Simulation summary

Calculations on Mn2Ir3Ge [#194] with PET-OMat-S (machine-learned potential) (remark: not the ground state) yield a mean atomic volume of 15.6 Å³ per atom. Calculations on ilmenite-type ZnSiO3 [R-3] (+1.2% uniaxial strain along [0001]) with r2SCAN yield a mean atomic volume of 9.1 Å³ per atom. When unstrained ZnSiO3 (C2/c) is measured, the volume is 11.05 Å³/atom (diffraction). Calculations on YTlSeTe [P-6m2] with r2SCAN+rVV10 yield a mean atomic volume of 31.3 Å³ per atom. Calculations on C34H24Te2 [#15] with r2SCAN+D3(BJ) yield a mean atomic volume of 10.2 Å³ per atom. With r2SCAN+D3(BJ), we obtain for Se2Cl [#12] a mean atomic volume of 25.6 Å³ per atom. Calculations on CdI3 [#5] with PBEsol yield a mean atomic volume of 42.8 Å³ per atom. Calculations on Ca3Y2MoO9 [#164] with r2SCAN yield a mean atomic volume of 14.7 Å³ per atom. Calculations on Cu3SbSe4 [#42] with PBEsol yield a mean atomic volume of 22.2 Å³ per atom. In the lab, Cu3SbSe4 (I-42m) shows a volume of 22.59 Å³/atom (diffraction).